Computed values

Task: estimate the r2SCAN+rVV10 result for monoclinic Sr2CaWO6.
Answer: calculated least direct gap 3.63 eV
Experimentally, Sr2CaWO6 (P21/c) has a band gap of 3.6 eV (powder, diffuse reflectance).

Task: estimate the LC-ωPBE result for hexagonal LaBr3 (on the r2SCAN+rVV10 structure).
Answer: calculated least direct gap 9.70 eV
Experiment gives LaBr3 (P63/m) a band gap of 5.3 eV.

Q: What does PBEsol give for PdSe (space group P42/mbc)?
A: The calculated least direct gap is 0.28 eV.

Q: What does rVV10 give for Ba4Ru3O10 (space group No. 64)?
A: The calculated least direct gap is 0.21 eV.

Q: What does r2SCANh give for B1 CsF (on the r2SCAN structure)?
A: The calculated least direct gap is 7.16 eV.

Task: estimate the HSE06+D3 result for Sr2SnSe5 (space group No. 18).
Answer: calculated least direct gap 1.80 eV

Task: estimate the HISS result for FeO (space group No. 225) (on the r2SCAN+U structure).
Answer: calculated least direct gap 4.12 eV

Q: What does vdW-DF2 give for Pb7O4(BO3)Br3 (space group No. 15)?
A: The calculated least direct gap is 2.00 eV.

Task: estimate the HSE06+D3 result for o-LiBH4.
Answer: calculated least direct gap 8.20 eV

Task: estimate the BLYP result for Rb3Ta2AsS11 (space group No. 9) (remark: it relaxed far from the starting structure).
Answer: calculated least direct gap 1.91 eV
In experiments on it, the optical gap is 2.21 eV (powder, electronic absorption spectroscopy).

Q: What does evGW0 give for RbAuI3 (space group No. 12) (on the r2SCAN+rVV10 structure)?
A: The calculated least direct gap is 1.33 eV.

Task: estimate the G₀W₀@r2SCAN result for orthorhombic SiP (on the r2SCAN+rVV10 structure).
Answer: calculated least direct gap 2.26 eV
Experimentally, it has a band gap of 1.71 eV.

Q: What does PBEsol give for IrSe2 (space group No. 62)?
A: The calculated least direct gap is 0.49 eV.

Task: estimate the BLYP result for 3R-CuInO2.
Answer: calculated least direct gap 0.49 eV

Task: estimate the HSE06 with spin-orbit coupling result for cubic CsPbCl3 (space group Pm-3m) (on the r2SCAN+rVV10 structure).
Answer: calculated least direct gap 1.36 eV

Task: estimate the r2SCANh result for Na2CdGe2S6 (space group No. 9).
Answer: calculated least direct gap 3.47 eV

Q: What does G₀W₀@HSE06 give for Zn2P2S6 (space group C2/m) (on the r2SCAN+rVV10 structure)?
A: The calculated least direct gap is 4.13 eV.

Task: estimate the revPBE result for In2BP3O12 (space group No. 176).
Answer: calculated least direct gap 3.77 eV

Q: What does r2SCAN0 give for orthorhombic PbCl2?
A: The calculated least direct gap is 6.01 eV.
As measured, it has a band gap of 4.86 eV (orthorhombic, 5 K, from n=1 and n=2 excitons, assumed hydrogenic, exciton series).

Task: estimate the HSE06 result for CsCdInTe3 (space group C2/c) (on the r2SCAN+rVV10 structure).
Answer: calculated least direct gap 2.11 eV
As measured, CsCdInTe3 (C2/c) has a band gap of 1.78 eV (direct).

Task: estimate the mBJ result for olivine-type Cd2GeO4 (space group Pnma) (on the r2SCAN structure).
Answer: calculated least direct gap 3.43 eV

Q: What does HSEsol give for K2Mg(CO3)2 (space group No. 166)?
A: The calculated least direct gap is 6.19 eV.

Q: What does G₀W₀@r2SCAN give for Ba2YInSe5 (space group Cmc21) (on the r2SCAN+rVV10 structure)?
A: The calculated least direct gap is 2.52 eV.
In experiments on it, the band gap is 2.31 eV (powder, diffuse reflectance).

Q: What does HSE06 with spin-orbit coupling give for seligmannite PbCuAsS3 (on the r2SCAN structure)?
A: The calculated least direct gap is 1.28 eV.
Experiment gives PbCuAsS3 (Pmn21) a band gap of 1.33 eV (295 K).